Calculations on beta-cadmium diphosphide with DD-RSH-CAM with spin-orbit coupling yield a calculated bandgap of 2.19 eV. Measurements on it find a band gap of 2.02 eV (single crystal, 293 K). Calculations on Chevrel-phase Mo₃Se₄ with r²SCAN+rVV10 yield a calculated bandgap of 0.00 eV. In the lab, it shows a band gap of 0 eV (Chevrel phase, a metal, no gap). With r²SCAN+rVV10, we obtain for the sodium tantalum nickel selenide Na₂TaNiSe₄ in C2/c, no. 15 a calculated bandgap of 0.67 eV. With hybrid DFT (HSE06), we obtain for MnTe₇S₈O₃₂ in P1, no. 1 a calculated bandgap of 1.93 eV. With hybrid DFT (HSE06), we obtain for As₂SeS₂ in R3̄m, no. 166 a calculated bandgap of 1.16 eV. When As2SeS2 (amorphous) is measured, the optical gap is 1.79 eV (298 K, glass; edge at 15% transmission, 0.178 cm thick (absorption about 8 cm-1), optical transmission). With DFT (r2SCAN), we obtain for chalcopyrite magnesium silicon diphosphide in I4̄2d, no. 122 a calculated bandgap of 1.62 eV. In the lab, it shows a band gap of 2.03 eV (chalcopyrite). With hybrid DFT (HSE06), we obtain for HgInGaO4 in Imma a calculated bandgap of 1.74 eV. With hybrid DFT (HSE06), we obtain for LaLu15Zr16O56 in C2 a calculated bandgap of 5.75 eV. With hybrid DFT (HSE06), we obtain for the mercury cadmium vanadium oxide Hg₁₂Cd₁₁VO₂₄ in C2/m, no. 12 a calculated bandgap of 0.00 eV. Calculations on CaPtGa4 in Cmcm with r²SCAN+rVV10 yield a calculated bandgap of 0.00 eV. Calculations on sodium aluminum hydroxycarbonate in Imma, no. 74 with hybrid DFT (HSE06) yield a calculated bandgap of 7.06 eV. With DD-RSH-CAM with spin-orbit coupling, we obtain for ordered Cd₀.₈Zn₀.₂Te in R3m, no. 160 a calculated bandgap of 1.69 eV. Experiment gives Cd0.8Zn0.2Te (alloy, F-43m) an optical gap of 1.57 eV (300 K, transmission cut-on energy, optical transmission).